Computed values

## Zn<sub>3</sub>Au<sub>3</sub>Ag<sub>2</sub> [Immm, no. 71]
r2SCAN results
K<sub>0</sub>: 126 GPa

## SrLiN [P4<sub>2</sub>/mmc, no. 131]
r2SCAN results
K<sub>0</sub>: 58 GPa

## ZnRh<sub>2</sub>Ta [I4/mmm, no. 139]
r2SCAN results
K<sub>0</sub>: 238 GPa

## Ir<sub>2</sub>Rh<sub>2</sub>Co [Immm, no. 71]
r2SCAN results
K<sub>0</sub>: 295 GPa

## WMn4Ir [F-43m]
r2SCAN results
K<sub>0</sub>: 193 GPa

## Y3Pd2Ge4 [C2/m]
r2SCAN results
K<sub>0</sub>: 103 GPa

## RbLu(SO4)2 [P2/c]
r2SCAN results
K<sub>0</sub>: 37 GPa

## BaB<sub>2</sub>Se<sub>4</sub> [I4/m, no. 87]
r2SCAN results
K<sub>0</sub>: 27 GPa

## ZrCaAs<sub>2</sub> [R-3m, no. 166]
r2SCAN results
K<sub>0</sub>: 77 GPa

## ordered Sr<sub>0.75</sub>Ca<sub>0.25</sub>Te [Cmmm, no. 65]
r²SCAN+rVV10 results
K<sub>0</sub>: 38 GPa

## ZrBe [Cmcm]
r2SCAN results
K<sub>0</sub>: 108 GPa

## PtRu<sub>2</sub>Y<sub>3</sub> [P4/mmm, no. 123]
r2SCAN results
K<sub>0</sub>: 121 GPa

## In<sub>2</sub>Sr<sub>2</sub>O<sub>5</sub> [C2/m, no. 12]
r2SCAN results
K<sub>0</sub>: 126 GPa

## ordered AuGaSe<sub>1.5</sub>S<sub>0.5</sub> [C2, no. 5]
r2SCAN results
K<sub>0</sub>: 32 GPa

## Sn<sub>3</sub>SrSb<sub>4</sub> [Pnma, no. 62]
r²SCAN+rVV10 results
K<sub>0</sub>: 35 GPa

## ZnCa<sub>2</sub>Ge [P2<sub>1</sub>/m, no. 11]
r2SCAN results
K<sub>0</sub>: 44 GPa

## Y2CoTiO6 [P21/c]
r²SCAN+U results
K<sub>0</sub>: 184 GPa

## Ni2GeSi [Pmn21]
r2SCAN results
K<sub>0</sub>: 164 GPa

## Hf<sub>2</sub>Mg<sub>2</sub>SrO<sub>7</sub> [I4/mmm, no. 139]
r2SCAN results
K<sub>0</sub>: 163 GPa

## cubic ZnO<sub>2</sub>
r2SCAN results
K<sub>0</sub>: 164 GPa
observed: ZnO2 (Pa-3): bulk modulus = 174 GPa (nanostructure, compression to 36 GPa at room temperature)

## Li<sub>2</sub>TeCl<sub>6</sub> [P-31m, no. 162]
r²SCAN+rVV10 results
K<sub>0</sub>: 17 GPa

## SrVO3 [P4/mbm]
r²SCAN+U results
K<sub>0</sub>: 178 GPa

## CoY<sub>2</sub>Sb [P2<sub>1</sub>/m, no. 11]
r2SCAN results
K<sub>0</sub>: 72 GPa

## SnGe<sub>2</sub>O<sub>4</sub> [P4<sub>2</sub>/mbc, no. 135]
r2SCAN results
K<sub>0</sub>: 74 GPa